Simulation summary

Formula  Space group  measured  Functional  K_0 [GPa]
cubic PdIn  Pm-3m  -  LDA  150
rhombohedral barium fluorosilicate  R-3m  -  PBEsol  61
trigonal Al3P2As  P3m1  -  PET-OMAD-S (machine-learned potential)  78
trigonal NiCuAl3  P3m1  -  EAM (force field)  88
rhombohedral ZnCS3  R-3c  -  PBEsol  66
γ-molybdenum monocarbide  P-6m2  -  PBEsol  373
C40 VSi2  P6422  bulk modulus 167.2 GPa (single crystal, Hill average of measured single-crystal elastic constants)  PBEsol  188
rock-salt ScBi  Fm-3m  -  PET-OMAD-S (machine-learned potential)  56
zinc blende indium phosphide  -  bulk modulus 71.1 GPa (zincblende, 300 K, derived from measured elastic constants, ultrasonic wave velocity)  PBEsol  66
hexagonal ordered Zr0.5Hf0.5N  P-6m2  -  PBEsol  272
YScInN3  P3m1  -  PBEsol  185
rhombohedral CdCSe3  R-3c  -  PBEsol  46